HSE06@PBE predicts that Al3P2As (space group Imm2) (+1% uniaxial strain along [001]) has a computed minimum direct energy gap of 2.279 eV.
GGA-PBEsol gives Br3 Cl3 Cs2 Sn2 (space group P4mm) (biaxial ε_∥ = -0.8%, (110) plane) a directional harmonic mean hole mass ⟨1/m_h*⟩⁻¹ of 0.120 m0 and an average of the two in-plane principal stresses (tension taken as positive) of -0.267 GPa.
r²SCAN predicts that GaScN2 (space group P3m1) (on the lattice of GaAlN2) (remark: without LO-TO splitting) has a top zone-centre optical mode of 781 1/cm.
r²SCAN gives ordered Ta₀.₅Nb₀.₅Sb (space group Imm2) a heat of formation of -0.10 eV atom⁻¹.
PET-OMAD-S (machine-learned potential) predicts that Cd1 S6 Zn5 (space group P3m1) has a B_0 of 71 GPa.
GGA-PBE gives C2 Hf1 Si1 (space group P3m1) (remark: doubtful: the cell is unstable against strain in DFT) an elastic stiffness c11 of 284.9 GPa, an elastic stiffness c12 of 95.51 GPa, an elastic stiffness c13 of 94.21 GPa, an elastic stiffness c33 of 355.7 GPa and an elastic stiffness c44 of -5.42 GPa.
PBE+D3(BJ) gives ordered W₀.₅Mo₀.₅S₂ (space group P6̄m2) a directional harmonic mean hole mass ⟨1/m_h*⟩⁻¹ of 0.675 m0.
PET-OMat-S (machine-learned potential) predicts that HfZrN2 (space group P-6m2) has a heat of formation of -1.77 eV atom⁻¹.
GGA-PBEsol predicts that Al1 Au1 Cs2 I6 (space group P4/mmm) (remark: doubtful: it includes the strain energy of another functional's geometry) has a heat of formation of -1.03 eV atom⁻¹.
GGA-PBE gives O2 Si1 (space group Cc) a lattice constant a of 5.117 Å, a lattice parameter b of 8.798 Å, a c of 8.428 Å, a mass per unit volume of 2.104 g/cm³, a nearest-neighbor distance averaged over all atoms of 1.621 Å and a β (conventional cell) of 91.37 deg. As measured, it has a = 18.54, b = 4.99, c = 23.83 Å (X-ray diffraction, on the paper's own axes) and a density of 2.26 g/cm³ (low tridymite (monoclinic)).
GGA-PBEsol predicts that ordered Ge₀.₆₂₅Si₀.₃₇₅ (space group P3m1) (remark: without LO-TO splitting) has a top zone-centre optical mode of 473 1/cm.
GGA-PBEsol gives Cd1 In8 Pd1 (space group C222) a heat of formation of -0.08 eV atom⁻¹.
MACE-MPA-0+D3(BJ) (machine-learned potential) predicts that Br2 Cd1 H2 K2 (space group P4/mmm) has a volume per atom of 24.9 Å³/atom.
GGA-PBE gives ordered Al₀.₇₅In₀.₂₅ (space group Pm3̄m) (remark: without LO-TO splitting) a top zone-centre optical mode of 237 1/cm.
GGA-PBE predicts that Ge (remark: without LO-TO splitting) has a top zone-centre optical mode of 271 1/cm. Experimentally, it has a highest zone-centre phonon of 301 cm⁻¹ (Raman spectroscopy).
rVV10 gives Bi1 O6 Pb2 Ta1 (space group Pmm2) a heat of formation of -1.86 eV atom⁻¹.
optB88-vdW predicts that Ag2 Nb1 O6 Ta1 (space group R3̄) (uniaxially strained by +2% along [0001]) (remark: doubtful) has a directional harmonic mean hole mass ⟨1/m_h*⟩⁻¹ of 1.626 m0.
MS2 gives orthorhombic perovskite SrHfO₃ (space group Pnma) (remark: doubtful: it includes the strain energy of another functional's geometry) a heat of formation of -3.57 eV atom⁻¹. Experiment gives SrHfO3 (Pnma) a formation enthalpy of -426.26 kcal/mol (298 K).
PET-OMAD-S (machine-learned potential) predicts that B1 Ga1 N2 (space group P4̄m2) has a lowest q = 0 optical phonon frequency ν_opt (minus sign if imaginary) of 328.5 1/cm.
r²SCAN predicts that cubic CsPbBr₃ (space group Pm3̄m) has an effective mass of electrons of 0.23 m0.
GGA-PBE predicts that TbP (space group I4/mmm) has a maximum atom-resolved spin moment of 5.781 Bohr magnetons. As measured, TbP (NaCl type) has an ordered moment of 6.2 μB (for Tb, low temperature, neutron diffraction).
vdW-DF-cx gives PbSnO3 (space group Amm2) a volume per atom of 14.3 Å³/atom. Experiment gives PbSnO3 (Fd-3m) a volume of 15.39 Å³/atom (diffraction).
r²SCAN+D4 gives rhombohedral Sb (biaxial ε_∥ = +0.75%, (112̄0) plane) (remark: doubtful: the k-mesh, or the interpolation on it, may be too coarse) a density of states N(E) averaged over approximately E_F ± 0.2 eV of 0.066 states/eV per atom.
GGA-PBEsol predicts that Hf1 Mo2 N3 (space group C2/m) (ordered, space group C2/m, 33% unlike pairs) has a lattice constant a of 12.49 Å, a lattice parameter b of 2.919 Å, a c of 7.563 Å, a mass per unit volume of 10.99 g/cm³, a nearest-neighbor distance averaged over all atoms of 2.173 Å and a β (conventional cell) of 115.3 deg.
r²SCAN predicts that Co1 Cs2 Na3 O4 (space group Ibam) has a magnetic moment of 0.00 μB per atom.
LDA gives ordered W₀.₇₅Mo₀.₂₅ (space group P2/m) ([100] axis strained by +1.5%, remaining dimensions unchanged) (remark: doubtful) an energy relative to the unstrained structure of 5.231 meV/atom.
GGA-PBE predicts that Al1 Ti1 (space group P6̄m2) (biaxial ε_∥ = -1.6%, (112̄0) plane) (remark: without LO-TO splitting) has a top zone-centre optical mode of 350 1/cm.
PBE+D3(BJ) predicts that In4GaAlP6 (space group Cm) has a directional harmonic mean hole mass ⟨1/m_h*⟩⁻¹ of 0.182 m0.
PET-OMat-S (machine-learned potential) gives Ni1 W2 (space group Fm3̄m) (remark: without LO-TO splitting) a top zone-centre optical mode of 199 1/cm.
GGA-PBE gives K1 S2 Sb1 (space group C2/c) ([001], [010] shear strain component = +2.25%) an effective mass of electrons of 0.49 m0.
r²SCAN gives Co2 Cu4 Pt1 (space group R3m) a magnetic moment of 0.57 μB per atom.
GGA-PBEsol gives Ag1 Al1 Li2 (space group F4̄3m) (with the lattice vectors of Li₂AgSn) (remark: without LO-TO splitting) a top zone-centre optical mode of 352 1/cm.